Al2Cu2Se2TeS (No. 1) was studied in PET-OMat-S (machine-learned potential), where its volume equals 23 Å³ per atom.
Within PBEsol, Ga2Al3Zn3 (No. 166) is found to have a volume of 16 Å³ per atom.
Within MACE-MPA-0+D3(BJ) (machine-learned potential), ScLiNaSbS4 (No. 10) is found to have a volume of 20 Å³ per atom.
HfTi2Ga2 (P4/mbm) was studied in r2SCAN, where its volume equals 17 Å³ per atom.
Within HSE06, CuCd2GaS4 (Cm) is found to have a volume of 22 Å³ per atom.
BiPO4 (No. 63) was studied in r2SCAN+D3(BJ)-ATM, where its volume equals 13 Å³ per atom. Experiment gives BiPO4 (P21/m) a volume of 13.44 Å³/atom (diffraction).
Al2Cu2Pt (No. 156) was studied in PBEsol, where its volume equals 15 Å³ per atom.
Within HSE06, Mn2Zn2Sn2AgCuSe8 (No. 5) is found to have a volume of 26 Å³ per atom.
Within HSE06+D3, BiSbSeTe2 (No. 10) is found to have a volume of 32 Å³ per atom.
Within r2SCAN, TaNaO3 (No. 161) is found to have a volume of 12 Å³ per atom. Experimentally, TaNaO3 (Pnma) has a volume of 12.54 Å³/atom (diffraction).
Nb2PtTe6 (No. 12) was studied in BEEF-vdW, where its volume equals 29 Å³ per atom.
Zr2S3 (No. 148) was studied in PBEsol, where its volume equals 20 Å³ per atom.
Cd3ZnSTe3 (No. 160) was studied in HSE06, where its volume equals 31 Å³ per atom.
Within r2SCAN, RuTiO3 (No. 11) is found to have a volume of 12 Å³ per atom.
NbAgSeS2 (No. 36) was studied in r2SCAN, where its volume equals 19 Å³ per atom.
Within HSE06, AlCu2AuMg4 (No. 12) is found to have a volume of 17 Å³ per atom.
Fe2Co3Ga (P-3m1) was studied in r2SCAN, where its volume equals 11 Å³ per atom.
YbFe2Ge2 (I4/mmm) was studied in SevenNet-l3i5 (machine-learned potential), where its volume equals 16 Å³ per atom.
Ca2Pd2SnGe3 (Cm) was studied in r2SCAN, where its volume equals 20 Å³ per atom.
GaSe (No. 12) was studied in rev-vdW-DF2, where its volume equals 25 Å³ per atom. As measured, GaSe (P63/mmc) has a volume of 24.24 Å³/atom (diffraction).
IrZrAs (No. 44) was studied in PBEsol, where its volume equals 17 Å³ per atom.
Within PBEsol, Y2Cu2GeSn (No. 156) is found to have a volume of 20 Å³ per atom.
SnPbSSe (No. 6) was studied in rVV10, where its volume equals 28 Å³ per atom.
Within PET-OMAD-S (machine-learned potential), NbBC (P-6m2) is found to have a volume of 9 Å³ per atom.
Within r2SCAN, GaZnNi2Sc4 (No. 166) is found to have a volume of 17 Å³ per atom.
Within BLYP, HfSrO3 (No. 127) is found to have a volume of 14 Å³ per atom.
Ru3TaGe2 (No. 123) was studied in PET-OMAD-S (machine-learned potential), where its volume equals 14 Å³ per atom.
Within r2SCAN, NiMoTiHf (No. 216) is found to have a volume of 16 Å³ per atom.
WC-type NbN (No. 187) was studied in PBEsol (remark: doubtful: it relaxed to a cell whose proportions differ from the given one's by over 8%), where its volume equals 11 Å³ per atom. Experiment gives it a volume of 10.44 Å³/atom (diffraction).
Tl2Pb2Se3 (C2/m) was studied in PET-MAD-S 1.6 (machine-learned potential), where its volume equals 32 Å³ per atom.
Within LDA, CdSn7O8 (Pmm2) is found to have a volume of 17 Å³ per atom.
Within PET-OMat-S (machine-learned potential), CoRhNb2 (No. 123) is found to have a volume of 15 Å³ per atom.